Computed values

At the DFT (r2SCAN) level, Co3Te4 (space group C2/m) shows a K0 of 67 GPa.
According to r2SCAN+rVV10, BaLa2MnSe5 (space group No. 140) has a K0 of 53 GPa.
At the r2SCAN+rVV10 level, Ra2NH (space group No. 164) shows a K0 of 32 GPa.
At the DFT (r2SCAN) level, SrFe2OS2 (space group No. 59) shows a K0 of 60 GPa.
According to DFT (r2SCAN), Ca3NiGe3 (space group No. 12) has a K0 of 60 GPa.
According to r2SCAN+rVV10, C18H32CdN6O8 (space group No. 5) has a K0 of 14 GPa.
At the DFT (r2SCAN) level, ZnSe3O9 (space group No. 9) shows a K0 of 25 GPa.
According to DFT (r2SCAN), Hf2IrPd (space group No. 12) has a K0 of 165 GPa.
At the DFT (r2SCAN) level, SrPdZn (space group P63/mmc) shows a K0 of 54 GPa.
At the DFT (r2SCAN) level, Y2Pt3AgSi4 (space group No. 115) shows a K0 of 154 GPa.
At the DFT (r2SCAN) level, RbCuO2 (space group No. 63) shows a K0 of 38 GPa.
At the DFT (r2SCAN) level, Zn2PdO4 (space group No. 91) shows a K0 of 177 GPa.
According to DFT (r2SCAN), MgIr4Al3 (space group No. 123) has a K0 of 229 GPa.
According to DFT (r2SCAN), Mg2Cu2Al3 (space group No. 12) has a K0 of 84 GPa.
At the r2SCAN+rVV10 level, CsCl-type RbCl shows a K0 of 23 GPa. As measured, RbCl (Pm-3m) has a bulk modulus of 19.9 GPa (extrapolated to zero pressure, where this structure is unstable, at 300 K, by x-ray diffraction under compression, on a polycrystal).
At the DFT (r2SCAN) level, La2RuPd3Ge4 (space group No. 115) shows a K0 of 125 GPa.